First-principles data

formula & space group & case & functional & remark & calculated band gap [eV] & experiment \\
\hline
monoclinic Ge2STe & Pm, no. 6 & +1.6% biaxial strain parallel to (001) & hybrid DFT (HSE06) & - & 0.52 & - \\
trigonal Cu2InGaO4 & P-3m1, no. 164 & -2% strain applied along the [0001] axis & DFT (PBE) & - & 0.49 & - \\
orthorhombic HfGeTi2O8 & Pmm2, no. 25 & - & DFT (PBEsol) & - & 2.45 & - \\
LiYTe2 & R3m & - & DFT (PBE) & - & 1.54 & - \\
orthorhombic KY2CuS4 & Cmcm, no. 63 & -1% biaxial strain parallel to (001) & DFT (r2SCAN) & - & 1.08 & - \\
BiSb3Se2Te4 & - & nanosheet, uniaxial strain of -0.5% parallel to the shortest primitive vector & HSE06@PBE & - & 1.03 & - \\
zinc-blende GaAs & F-43m & +3% biaxial strain in the (001) plane, other dimensions held & revPBE & - & 0.00 & unstrained GaAs (zincblende, F-43m): band gap 1.42 eV (298 K) \\
tetragonal silver tetrafluoroaurate & I4/mcm, no. 140 & in the unit cell of NaAuF4 & PBE+D3(BJ) & - & 0.74 & - \\
lacunar spinel V4AlS8 & F-43m, no. 216 & applied [001]–[110] shear of +2.25% & DFT (PBE) & - & 0.00 & - \\
trigonal GaAlAs2 & P3m1, no. 156 & -1.6% biaxial strain parallel to (0001) & GW (G0W0@PBE) & - & 1.60 & - \\
NbW2MoSe8 & Imm2 & +2.25% biaxial strain in the (010) plane, other dimensions held & PBE+D3(BJ) & - & 0.00 & - \\
beta-cristobalite silicon(IV) oxide & I-42d, no. 122 & 7.5 GPa & HSE06@PBE & - & 8.23 & SiO2 (quartz, P3121) at ambient pressure: band gap 9.0 eV (approximate) \\
monoclinic In2GaAlP4 & Cm, no. 8 & - & HSE06@PBE & - & 1.97 & Al0.25Ga0.25In0.5P (alloy, F-43m): band gap 2.25 eV (disordered alloy, at direct-indirect crossover composition) \\
trigonal WSSe & P-3m1, no. 164 & -2.4% biaxial strain parallel to (0001) & GW (G0W0@PBE) & doubtful & 1.27 & WSSe (P3m1): optical gap 1.89 eV (film, 1 layer, 4 K, reflectance contrast and photoluminescence) \\
wurtzite GaN & P63mc & +2.4% biaxial strain in the (0001) plane & revPBE & - & 1.54 & unstrained GaN (hexagonal, P63mc): band gap 3.4 eV \\
α-trisilicon tetranitride & - & - & hybrid DFT (HSE06) & - & 6.10 & optical gap 5.6 eV (powder, diffuse reflectance edge) \\
trigonal SnPt2S6 & P-3m1, no. 164 & +2% biaxial strain parallel to (0001), zero out-of-plane strain & hybrid DFT (HSE06) & - & 0.84 & - \\
trigonal MoRuN2 & P3m1, no. 156 & 5 GPa & DFT (PBEsol) & - & 0.00 & - \\
Ga3Al3P2N4 & Cm & - & DFT (PBEsol) & - & 2.32 & - \\
indium(II) sulfide & - & nanosheet, in the unit cell of InSe & hybrid DFT (HSE06) & - & 2.65 & - \\
monoclinic indium monoarsenide & C2/m, no. 12 & - & DFT (PBEsol) & - & 0.00 & InAs (F-43m): band gap 0.35 eV (bulk) \\
monoclinic InSc3O6 & Pm, no. 6 & 2 GPa & DFT (r2SCAN) & - & 3.35 & - \\
monoclinic Pt3PdGe4 & Pm, no. 6 & +2% strain along [010], no Poisson relaxation & RPBE & - & 0.00 & - \\
Rb2Ca2AsSb & P4mm & +1.5% biaxial strain in the (001) plane, other dimensions held & PBEsol+D3(BJ) & - & 1.59 & - \\
kesterite Cu2ZnGeTe4 & - & -1.6% biaxial strain parallel to (001) & hybrid DFT (HSE06) & - & 0.51 & - \\
orthorhombic Nb3VO8 & Cmmm, no. 65 & -1.2% strain applied along the [001] axis & DFT (r2SCAN) & - & 0.00 & - \\
trigonal lanthanum lutetium oxide & P3m1, no. 156 & - & GW (G0W0@PBE) & doubtful & 5.35 & LaLuO3 (perovskite, Pnma): optical gap 5.6 eV \\
wurtzite magnesium telluride & - & +1% biaxial strain parallel to (0001) & revPBE & - & 2.38 & unstrained MgTe (β, wurtzite, P63mc): band gap 3.49 eV (direct) \\
monoclinic YGaAlN3 & Cm, no. 8 & +3% strain along [100], no Poisson relaxation & HSE06@PBE & - & 3.76 & - \\
tetragonal MgZn3O4 & P-4m2, no. 115 & +3% strain applied along the [110] axis & PBE0+D3(BJ) & - & 3.60 & Mg0.25Zn0.75O (alloy, wurtzite, P63mc): band gap 3.8 eV (film, 300 K, optical absorption) \\
rhombohedral AuCuSn2 & R-3, no. 148 & - & DFT (LDA) & - & 0.00 & - \\
rhombohedral Na2TiMoO6 & R3, no. 146 & - & DFT (PBEsol) & - & 1.99 & - \\